Computed values

r²SCAN+SOC run on Ca2PdPtAu2Al4 [Amm2, orthorhombic] finished: DOS near E_F (about ±0.2 eV) = 0.467 states/eV per atom
r2SCAN meta-GGA run on MnFe5Pd2 [Pmmm] finished: net magnetic moment μ = 2.4 μB/atom
r2SCAN meta-GGA run on Sr2ZrPbO6 [C2/m] finished: m_e* = 0.39 m_0
r2SCAN meta-GGA run on WC [P4/nmm] finished: formation energy from the elements = 0.2 eV atom⁻¹ [experiment: WC (simple hexagonal metal sublattice, P-6m2): formation enthalpy -41 kJ/mol (298 K)]
DFT (PBEsol) run on Hf2Pd3Au4 [C2/m] finished: K_0 = 189 GPa
r2SCAN meta-GGA run on Lu4NO3 [Pm-3m, cubic], same cell size and shape as Sc4NO3 finished: K_0 = 334 GPa
MACE-MPA-0 (machine-learned potential) run on Sc5Sb4Te [Immm] (remark: without LO-TO splitting) finished: ω_max(Γ) = 205 cm-1
HSE06 hybrid DFT run on CV2 [P-3m1] finished: V/N = 10 Å^3/atom [experiment: CV2 (Pbcn): volume 10.99 Å³/atom (diffraction)]
r2SCAN meta-GGA run on RuBiO3 [Pm-3m, cubic] finished: V/N = 12 Å^3/atom
DFT (PBEsol) run on MnBiO [R-3m, rhombohedral] finished: V/N = 18 Å^3/atom
r²SCAN+rVV10 run on VTe5 [Cmcm, orthorhombic] finished: net magnetic moment μ = 0.2 μB/atom
PET-OMat-S (machine-learned potential) run on LuCo [R-3m, rhombohedral] (remark: without LO-TO splitting) finished: ω_max(Γ) = 176 cm-1
r2SCAN meta-GGA run on La2CrRu3P4 [P-4m2, tetragonal] finished: D_calc = 7.340 g/cm3, mean nearest-neighbour (NN) spacing = 2.556 Å, a-axis lattice constant = 4.211 Å, c = 9.659 Å, first-shell ⟨d⟩ at the Ru site = 2.409 Å
DFT-LDA run on MgLa2CrO6 [R-3, rhombohedral], biaxially strained by +1.6% in the (0001) plane finished: calculated VBM–CBM gap = 0.0 eV
TM run on RuCo2IrRh2Al6 [Pmm2, orthorhombic] (remark: doubtful: it includes the strain energy of another functional's geometry) finished: formation energy from the elements = -0.8 eV atom⁻¹
DFT (PBEsol) run on Pd7Cd [Fm-3m, cubic], biaxially strained by -1.2% in the (110) plane finished: V/N = 15 Å^3/atom
HSE06 hybrid DFT run on WRh2Al [P4/mmm] (remark: without LO-TO splitting) finished: ω_max(Γ) = 355 cm-1
DFT-LDA run on BaCaCd2Bi4 [Imma] (remark: doubtful: it includes the strain energy of another functional's geometry) finished: formation energy from the elements = -0.5 eV atom⁻¹
DFT (PBEsol) run on Pt2PdNi4 [R3m, rhombohedral], ferromagnetic finished: DOS near E_F (about ±0.4 eV) = 1.477 states/eV per atom, spin polarization near E_F = -54.49 %, largest atomic spin magnetic moment = 0.815 μB
PBEsol+DMFT run on MnNiGa2 [P4/mmm, tetragonal], same cell size and shape as MnPdGa2 finished: largest persistent d-electron local moment in the paramagnet = 2.858 μB, max. d-shell μ_inst = 3.189 μB
DFT (PBEsol) run on Ni5AuIn2 [I4/mmm, tetragonal] finished: K_0 = 173 GPa
rev-vdW-DF2 run on Mo3VSe3Te5 [P3m1, trigonal] finished: V/N = 23 Å^3/atom
r²SCAN+D3(BJ) run on C6F4Br2 [P2_1/c, monoclinic] finished: V/N = 16 Å^3/atom
TASK run on C10H12N2O4 [P-1, triclinic] finished: calculated minimum direct band gap = 4.984 eV
PET-OMat-S (machine-learned potential) run on ordered PbS0.25Te0.75 [R-3m, rhombohedral], 25% unlike-species pairs, R3m ordering finished: V/N = 33 Å^3/atom
DFT (PBEsol) run on AgPtCu2 [P2/c, monoclinic], biaxially strained by +2% in the (001) plane finished: V/N = 14 Å^3/atom
SCAN run on PdPtGe [P6_3mc, hexagonal], biaxially strained by +1.2% in the (0001) plane finished: DOS near E_F (about ±0.2 eV) = 0.346 states/eV per atom
r²SCAN-L run on IrAg2CuAl4 [P3m1, trigonal] finished: DOS near E_F (about ±0.2 eV) = 0.226 states/eV per atom
HSE06+D3 run on CH7P7O4 [Pc, monoclinic], +2% (100) biaxial strain, out-of-plane dimension fixed finished: calculated VBM–CBM gap = 1.9 eV
DFT (PBEsol) run on PbHgZn2Te4 [P3m1, trigonal] (remark: without LO-TO splitting) finished: ω_max(Γ) = 168 cm-1
SevenNet-l3i5 (machine-learned potential) run on vanadium aluminum carbide MAX phase [P6_3/mmc, hexagonal], +2.25% (10-10) biaxial strain, out-of-plane dimension fixed finished: strain energy per atom = 12.84 meV/atom, mean in-plane stress (negative in compression) = 7.209 GPa
HSE06 hybrid DFT run on ordered In0.75Al0.25P0.75As0.25 [P3m1, trigonal], biaxially strained by -2.25% in the (0001) plane finished: V/N = 24 Å^3/atom